{"formula": "ordered Mg0.5Zn0.5Te", "sg": "I-42d, no. 122", "xc": "HSE06", "calculated band gap [eV]": 2.72}
{"formula": "W2Tl2O7", "sg": "P-1, no. 2", "xc": "r²SCAN", "calculated band gap [eV]": 3.28}
{"formula": "VRu2AlSr2O10", "sg": "C2, no. 5", "xc": "HSE06", "calculated band gap [eV]": 1.77}
{"formula": "BeCuLiSiO4", "sg": "I-4, no. 82", "xc": "HSE06", "calculated band gap [eV]": 3.50}
{"formula": "VAl2O4", "sg": "R-3m, no. 166", "xc": "HSE06", "calculated band gap [eV]": 0.00}
{"formula": "Ga2LaP3", "sg": "P3m1, no. 156", "case": "spin-paired calculation", "xc": "r2SCAN+rVV10", "calculated band gap [eV]": 0.00}
{"formula": "MoHfCuS4", "sg": "Imma, no. 74", "xc": "HSE06", "calculated band gap [eV]": 1.14}
{"formula": "NbBi2O5", "sg": "Immm, no. 71", "xc": "r2SCAN+rVV10", "calculated band gap [eV]": 0.00}
{"formula": "WRu2O6", "sg": "Pmn21, no. 31", "xc": "r2SCAN+U", "calculated band gap [eV]": 1.04}
{"formula": "YB3O6", "sg": "C2, no. 5", "xc": "HSE06", "calculated band gap [eV]": 6.87}
{"formula": "NbBi2Sb", "sg": "P1", "xc": "r2SCAN+rVV10", "calculated band gap [eV]": 0.00}
{"formula": "AcS2", "sg": "C2/m, no. 12", "xc": "HSE06", "calculated band gap [eV]": 1.64}
{"formula": "Cs2HgTe2O6", "sg": "C2/m, no. 12", "xc": "HSE06", "calculated band gap [eV]": 4.20}
{"formula": "Lu5B9O21", "sg": "P2/c, no. 13", "xc": "HSE06", "calculated band gap [eV]": 6.67}
{"formula": "Zr6CO8Se2", "sg": "P-3m1, no. 164", "xc": "HSE06", "calculated band gap [eV]": 1.34}
{"formula": "chalcopyrite MgSiAs2", "sg": "I-42d", "xc": "r2SCAN+rVV10", "calculated band gap [eV]": 1.45, "experiment": "band gap 1.83 eV"}
{"formula": "RuCuNd2O6", "sg": "P21/c, no. 14", "xc": "HSE06", "remark": "4f levels left out", "calculated band gap [eV]": 1.29}
{"formula": "MoCa3O5", "sg": "P21/c, no. 14", "xc": "r²SCAN", "calculated band gap [eV]": 0.82}
{"formula": "TiZnSb2O6", "sg": "R3, no. 146", "xc": "r2SCAN+rVV10", "calculated band gap [eV]": 2.55}
{"formula": "BTe2O4F3", "sg": "Pc", "xc": "G0W0 with spin-orbit coupling", "calculated band gap [eV]": 5.98}
{"formula": "InGaB2O6", "sg": "R-3, no. 148", "xc": "evGW0", "calculated band gap [eV]": 6.60}
{"formula": "AuCAs", "sg": "P-3", "xc": "r2SCAN+rVV10", "calculated band gap [eV]": 0.00}
{"formula": "TiO", "sg": "Pm-3m, no. 221", "case": "spin-paired calculation", "xc": "r2SCAN+U", "calculated band gap [eV]": 0.00}
{"formula": "MoFeO4", "sg": "I41md, no. 109", "xc": "HSE06", "calculated band gap [eV]": 1.61}